CdZnSe2 (P3m1)
functional: HSE06
calculated Eg^dir: 1.821 eV
experiment: CdZnSe2 (alloy, F-43m): band gap = 2.1 eV (experimental value quoted from Adachi's 2009 compilation)

LiMoN2 (R3m), -1% biaxial strain in the (10-10) plane
functional: PBEsol
density of states N(E) averaged over approximately EF ± 0.2 eV: 0.623 states/eV per atom
mean Fermi speed: 3.025 10⁵ m/s

magnesium silicon arsenide (MgSiAs2) (Pna21, no. 33)
functional: WC
harmonic average of the effective mass of holes over crystal directions: 0.259 m₀

BaKNiO3 (Cmce, no. 64)
functional: r2SCAN
maximum atom-resolved spin moment: 1.760 Bohr magnetons

As2BaPd2 (C2/m, no. 12)
functional: RPBE
average volume per atom: 22.8 Å3/atom

Al4As2PSb (Amm2, no. 38)
functional: PBE
calculated Eg^dir: 0.706 eV

N2TaV (Pmm2, no. 25), uniaxial [100] strain of -3%
functional: PBEsol
calculated energy band gap: 0.00 eV

VAl (P-6m2), on the lattice of TiAl
functional: PBEsol
density of states N(E) averaged over approximately EF ± 0.2 eV: 0.813 states/eV per atom
mean Fermi speed: 3.108 10⁵ m/s

Ni3Pd3InSn (Pmm2)
functional: AM05
remark: doubtful: it includes the strain energy of another functional's geometry
formation energy per atom: 0.18 eV atom⁻¹

Ga2SeTe (R3m, no. 160), -2.4% equibiaxial strain in (0001)
functional: r2SCAN+D3(BJ)
min. optical phonon freq. at Γ (imag. as negative): 52.89 1/cm

Ba2O6TiZr (P4/mmm, no. 123), -1.5% equibiaxial strain in (001)
functional: rigid-ion Morse (force field)
average volume per atom: 13.6 Å3/atom

MgO2 (Pa-3), -0.5% biaxial strain in the (110) plane
functional: HSE06@PBE
calculated energy band gap: 6.60 eV
experiment: MgO2 (Pa-3): optical gap = 4.41 eV (nanostructure, UV-Vis absorption)

Al3GaO6 (R-3, no. 148)
functional: PBEsol
elastic stiffness c33: 311.3 GPa
elastic stiffness c44: 72.52 GPa

AgF6Pb (P-1, no. 2)
functional: PET-MAD-S 1.6 (machine-learned potential)
average volume per atom: 15.6 Å3/atom

Co3Cs4F12Sr (P1, no. 1)
functional: PBE+U
maximum atom-resolved spin moment: 2.790 Bohr magnetons

C4Cr3NbTa4 (Pm, no. 6)
functional: r2SCAN
shortest Cr–neighbor distance in the first coordination shell: 1.998 Å
maximum first-shell bond length around chromium: 2.029 Å